Benchmark for C3O6N8 (P21212)

Volume
- calculated, r2SCAN+rVV10: 11.84 Å³/atom
- calculated, r2SCAN+D4: 12.21 Å³/atom
- lab: 12.33 Å³/atom (130 K, diffraction)